Computed values

Crystal  Space group  System  Functional  Result  measured
Ba5Dy8Zn4O21  I4/m  -  PBE0  electronic dielectric constant 3.96  -
CdP4  P21/c  -  hybrid DFT (HSE06)  net spin moment 0.0 Bohr magnetons per atom  -
Na2AgP  Cmcm  -  r2SCAN+rVV10  bulk modulus B 37 GPa  -
Ge3N4  P31c  -  G₀W₀@r2SCAN  offset of the lowest direct bandgap above the fundamental bandgap in one-shot GW before excitonic corrections 0.05 eV  -
Ti4CO5  C2/m  -  DFT (r2SCAN)  net spin moment 0.0 Bohr magnetons per atom  -
Y10In3Bi3  P-62m  -  r2SCAN+rVV10  shear modulus μ 43 GPa; elastic modulus 106 GPa  -
alpha-SnS(011)  -  -  r2SCAN+rVV10  γ_surf 0.4 J/m2  -
K3TiSe3  C2/m  -  r2SCAN+rVV10  ΔHf -1.4 eV atom⁻¹  -
Pr3O4Br  Cmcm  -  DFT (r2SCAN)  ΔHf -3.4 eV atom⁻¹  -
BeSnSb2  I-42d  -  HSE06+D3  calculated energy gap 0.5 eV  -
monoclinic InVO4  C2/m  -  DFT (r2SCAN)  atomic volume 14 Å³/atom  InVO4 (Cmcm): volume 13.53 Å³/atom (diffraction)
NaSrAs  P-62m  -  derived from AMSET without the carriers' screening of phonons (r2SCAN's bands fitted to HSE06's, with spin-orbit coupling), and from the phonons' Boltzmann equation (r2SCAN+rVV10)  dimensionless figure of merit at 900 K, optimized over hole concentration, with the phonon thermal conductivity scaled from 300 K 0.318  -
SnTe5  P2/m  -  hybrid DFT (HSE06)  atomic volume 32 Å³/atom  -
BaSnS3  Pnma  -  r2SCAN+rVV10  lattice thermal conductivity κa at 300 K from r2SCAN BTE calculations 2.12 W/(m K); b-axis κl at T = 300 K obtained by solving the BTE with the r²SCAN functional 3.84 W/(m K); c-axis κ_lat at 300 K from first-principles Boltzmann transport (r²SCAN) 2.29 W/(m K); MFP below which phonons contribute 50% of κ_lat at 300 K (r²SCAN, BTE) 33.7 nm; directionally averaged lattice thermal conductivity κl at 300 K for a monoisotopic composition (Peierls–Boltzmann equation, r2SCAN) 2.78 W/(m K); r2SCAN BTE 4ph share of heat-carrying phonon scattering at T = 300 K 5.0 %  -
La2CoO4  P42/ncm  -  r2SCAN+U  mass density 6.81 g/cc; signed distance to the hull of all other phases (positive above) 12 meV/atom  -
MgHgSe2  I-42d  temperature: 300  derived from AMSET without the carriers' screening of phonons (r2SCAN's bands fitted to HSE06's, with spin-orbit coupling), and from the phonons' Boltzmann equation (r2SCAN+rVV10)  figure of merit zT at 300 K and optimal hole doping, with κl from first principles 0.1601  -